Simulation summary

Compound & Symmetry & Case & Theory & Remark & Volume [Å³/atom] & lab value \\
\hline
ZrTiS$_{4}$ & P$\bar{4}$m2, #115 & - & PET-MAD-S 1.6 (machine-learned potential) & - & 20.0 & - \\
LiInCl$_{2}$ & P4/mmm, #123 & - & DFT-PBEsol & - & 21.3 & - \\
In & Fm$\bar{3}$m, #225 & - & DFT (LDA) & - & 24.8 & In (I4/mmm): volume 26.02 Å³/atom (diffraction) \\
LiCuS & P6$_{3}$/mmc, #194 & (0001) in-plane biaxial strain of +2% & PET-OMat-S+D3(BJ) (machine-learned potential) & doubtful: it relaxed to a cell whose proportions differ from the given one's by over 8% & 13.8 & - \\
rock-salt YBi & Fm$\bar{3}$m, #225 & - & CHGNet 0.3.0 (machine-learned potential) & - & 32.0 & - \\
InAlP$_{2}$ & P$\bar{4}$m2, #115 & (001) in-plane biaxial strain of -1% & DFT-PBEsol & - & 22.6 & - \\
TaNbVN$_{3}$ & P3m1, #156 & +1.5% [0001] uniaxial strain & PET-OMat-S (machine-learned potential) & - & 10.4 & - \\
PbSi11 & P3m1 & - & DFT-PBEsol & - & 21.3 & - \\